First-principles data

CuF3 [C2/m] by PBEsol+DMFT → calculated band gap 4.7 eV
monoclinic Li₂YSbTe₄ [P2/m] by r2SCAN0 → calculated band gap 2.1 eV
monoclinic ordered Sc₂Te₁.₇₅S₁.₂₅ [C2] by GW (G₀W₀@r2SCAN) → calculated band gap 1.4 eV
orthorhombic BaZnO₂ [Cmcm], under an applied pressure of 8 GPa by rev-vdW-DF2 → calculated band gap 2.5 eV
CuSiO3 [Pmma] by HISS (remark: not the ground state) → calculated band gap 4.9 eV [experiment: CuSiO3 (dehydrated dioptase, R-3): band gap = 3.52 eV (powder, 300 K, UV-VIS reflectance)]
delafossite AgAlO₂ [R-3m], strained +1.5% in shear between [0001] and [11-20] by hybrid DFT (HSE06) → calculated band gap 2.8 eV [experiment: unstrained AgAlO2 (3-layer polytype, R-3m): band gap = 3.2 eV (powder, diffuse reflectance)]
trigonal BaBi₂O₆ [P-31m] by hybrid DFT (HSE06) → calculated band gap 3.0 eV [experiment: optical gap = 2.6 eV (diffuse reflectance)]
monoclinic Te₂SeSO₈ [Cm], under biaxial strain of +1% in the (010) plane by PBEsol+D3(BJ) → calculated band gap 2.9 eV